Calculated properties

trigonal NbMo3S7Se [P3m1], neutral molybdenum vacancy (V_Mo) (site 1 of 3), 36-atom supercell, referenced to the pure elements | PBE+D3(BJ) | energy of formation: 5.77 eV
orthorhombic ordered CdS0.75Se0.25 [Pmm2], neutral cadmium vacancy (V_Cd) (next to 4 S), 32-atom supercell, referenced to the pure elements | r2SCAN+D4 (remark: doubtful: it includes the strain energy of another functional's geometry) | energy of formation: 4.62 eV
(110)-oriented orthorhombic ordered PbTe0.5Se0.5 surface [Pmc21], film 9.6 angstroms in thickness | DFT (PBEsol) | electron affinity: 4.10 eV
(010)-oriented monoclinic Cd5HgS6 surface [Cm], film 18.9 angstroms in thickness | DFT-LDA | ionization energy: 5.89 eV
orthorhombic Mg2ZnO3 [Immm] | DFT (PBE) | calculated smallest direct gap: 3.292 eV
rhombohedral ordered Ge0.375Si0.625 [R3m] | HSE06@PBE | calculated max. energy gap near E_F: 1.121 eV | calculated E_gap (HOMO-LUMO): 1.121 eV
aluminum, film, in (111) orientation,, thickness of about 12 Å, with substitution of the outermost Al by Cu | PBE+D3 | vacuum work function: 4.61 eV
monoclinic TaWTe4 [Cm] | PBE+D3(BJ) | average interlayer distance d: 6.681 Å
triclinic diphosphorus trisulfide [P-1] | GLLB-SC (remark: doubtful) | electron effective mass: 1.12 m_0
(11-20)-oriented α-magnesium bismuthide surface [P-3m1], film 7.1 angstroms in thickness | hybrid DFT (HSE06) (remark: doubtful: the step to a band edge, which was taken from another method's bands, may not hold here) | calculated energy band gap: 0.00 eV [measured: Mg3Bi2 (amorphous): band gap 0.15 eV (film)]
InAlAs2 [P-3m1] | PBEsol+D3(BJ) | density of states N(E) averaged over approximately E_F ± 0.2 eV: 0.380 states/eV per atom | Fermi velocity averaged over the Fermi surface: 6.529 10⁵ m/s
hexagonal Mg5In [P-62m], cadmium-for-indium substitution (Cd_In), 1 of 6 replaced | DFT (r2SCAN) (remark: doubtful) | density of states N(E) averaged over approximately E_F ± 0.4 eV: 0.343 states/eV per atom
(001)-oriented orthorhombic Ta2MoSi6 surface [C222], film 19.6 angstroms in thickness | DFT (PBEsol) | density of states N(E) averaged over approximately E_F ± 0.2 eV: 0.497 states/eV per atom
rhombohedral Mg2Ni3Ga [R-3m], neutral gallium vacancy (V_Ga), 24-site supercell | vdW-DF-cx | density of states N(E) averaged over approximately E_F ± 0.4 eV: 0.674 states/eV per atom
(010)-oriented monoclinic Ga4PAs2Sb surface [Cm], film 6.2 angstroms in thickness | DFT (PBE) | ionization energy: 4.99 eV
WO3 [P4/nmm] | DFT (PBEsol) | V/N: 14.0 Å³/atom [measured: volume 13.83 Å³/atom (diffraction)]
(10-10)-oriented rhombohedral ordered Sc0.5Al0.5N surface [R-3m], film 5.3 angstroms in thickness | DFT (PBEsol) | electron affinity: 4.11 eV
tetragonal ordered In0.25Al0.75P [I-42m] | hybrid DFT (HSE06) | calculated max. energy gap near E_F: 2.360 eV | calculated E_gap (HOMO-LUMO): 2.360 eV
(10-11)-oriented hexagonal-diamond germanium surface [P63/mmc], slab thickness 17.1 Å, H-passivated | DFT (PBE) | ionization energy: 4.29 eV
ZnGeBr6 [R3], sheet, 2 layers | HSE06@PBE | calculated energy band gap: 2.42 eV
SnSi4Ge11 [Pm] | r2SCAN+rVV10 | V/N: 22.7 Å³/atom
(11-20)-oriented trigonal ordered Mg0.25Zn0.75O surface [P3m1], film 8.1 angstroms in thickness | PBE+D3(BJ) | ionization energy: 5.58 eV
(110)-oriented cubic gallium antimonide surface, film 10.8 angstroms in thickness | PBEsol+D3(BJ) | electron affinity: 3.95 eV [measured: electron affinity 4.06 eV (single crystal, (110) face, photoelectric threshold minus gap)]
(110)-oriented cubic LiRuGa2 surface [Fm-3m], film 6.4 angstroms in thickness | DFT (PBEsol) | vacuum work function: 4.40 eV